We ran r²SCAN on Fe8Ni (C2/m) and found that its volume per atom is 12 Å3/atom.
When rhombohedral Co$_{3}$Ni$_{2}$ (R$\bar{3}$m) is calculated with r²SCAN, the volume per atom is 11 Å3/atom.
Measurements on Ca5Si3 (I4/mcm) find a volume of 27.13 Å³/atom (diffraction). When tetragonal Ca$_{5}$Si$_{3}$ (I4/mcm) is calculated with r²SCAN, the volume per atom is 27 Å3/atom.
We ran HSE06 on CaLaMgTaO6 (Pc) and found that its volume per atom is 12 Å3/atom.
When hexagonal YPt$_{2}$Sn (P6$_{3}$/mmc) is calculated with r2SCAN+rVV10, the volume per atom is 20 Å3/atom.
Experiment gives NaAg3O2 (Ibam) a volume of 16.00 Å³/atom (diffraction). We ran r²SCAN on orthorhombic NaAg$_{3}$O$_{2}$ (Ibam) and found that its volume per atom is 16 Å3/atom.
When As2Se3 (P21/c) is measured, the volume is 25.93 Å³/atom (diffraction). We ran HSE06+D3 on orthorhombic As$_{2}$Se$_{3}$ (Pnma) and found that its volume per atom is 23 Å3/atom.
We ran r2SCANh on triclinic Ag$_{8}$GaAl$_{7}$O$_{16}$ (P1) and found that its volume per atom is 13 Å3/atom.
When LaSm3Fe4O12 (Pm) is calculated with r2SCAN+U, the volume per atom is 12 Å3/atom.
We ran r²SCAN on Ti47In16Sn (Cm) and found that its volume per atom is 18 Å3/atom.
We ran r²SCAN on tetragonal La$_{5}$N$_{4}$ (I4/m) and found that its volume per atom is 21 Å3/atom.
When triclinic Y$_{16}$Al$_{15}$VO$_{48}$ (P$\bar{1}$) is calculated with r2SCAN0, the volume per atom is 10 Å3/atom.
We ran r²SCAN on tetragonal ZnSiBi$_{2}$ (I$\bar{4}$2d) and found that its volume per atom is 31 Å3/atom.
When PbTe (Fm-3m) is measured, the volume is 33.90 Å³/atom (diffraction). We ran r2SCAN+rVV10 on rock-salt PbTe (Fm-3m) and found that its volume per atom is 34 Å3/atom.
When ScIr3B (Pm-3m) is measured, the volume is 12.79 Å³/atom (diffraction). We ran r²SCAN on ScIr3B (Pm-3m) and found that its volume per atom is 14 Å3/atom.
We ran r²SCAN on orthorhombic NdNiRu (Imma) and found that its volume per atom is 17 Å3/atom.
We ran r²SCAN on orthorhombic ZnHfN$_{2}$ (Pna2$_{1}$) and found that its volume per atom is 13 Å3/atom.
When monoclinic Sb$_{2}$AsSe$_{2}$ (C2/m) is calculated with r2SCAN+D4, the volume per atom is 27 Å3/atom.
We ran r²SCAN on cubic Ta$_{24}$W$_{7}$Cu (Fm$\bar{3}$m) and found that its volume per atom is 17 Å3/atom.
We ran r2SCAN+rVV10 on cubic perovskite SrFeO$_{3}$ (Pm$\bar{3}$m) and found that its volume per atom is 11 Å3/atom.
When monoclinic Ca$_{2}$Mo$_{3}$O$_{8}$ (Cm) is calculated with r²SCAN, the volume per atom is 12 Å3/atom.
We ran r²SCAN on rhombohedral LiNbN$_{2}$ (R$\bar{3}$m) and found that its volume per atom is 10 Å3/atom.
In experiments on NdOCl (P4/nmm), the volume is 18.25 Å³/atom (diffraction). We ran r2SCAN+rVV10 on tetragonal NdOCl (P4/nmm) and found that its volume per atom is 18 Å3/atom.
We ran OFR2 on cubic Ni$_{7}$Ru (Fm$\bar{3}$m) and found that its volume per atom is 11 Å3/atom.
We ran HSE06 on orthorhombic Mg$_{5}$ZnN$_{4}$ (Pmmn) and found that its volume per atom is 12 Å3/atom.
When monoclinic Ag$_{2}$CdSiTe$_{3}$Se (Cm) is calculated with r2SCAN+rVV10, the volume per atom is 29 Å3/atom.
When orthorhombic Sr$_{3}$Bi$_{2}$O (Cmcm) is calculated with r2SCAN+rVV10, the volume per atom is 31 Å3/atom.
We ran r²SCAN on La11Rh4Ga9 (Cmmm) and found that its volume per atom is 25 Å3/atom.
When RuVTe3 (P21/m) is calculated with r2SCAN+rVV10, the volume per atom is 25 Å3/atom.
We ran r2SCAN+rVV10 on monoclinic Ca$_{6}$Zn$_{2}$O (P2$_{1}$/c) and found that its volume per atom is 27 Å3/atom.
When pseudobrookite-type Sc$_{2}$TiO$_{5}$ is calculated with r2SCAN+rVV10, the volume per atom is 12 Å3/atom.
We ran r²SCAN on hexagonal CsU$_{3}$O$_{9}$ (P6/mmm) and found that its volume per atom is 18 Å3/atom.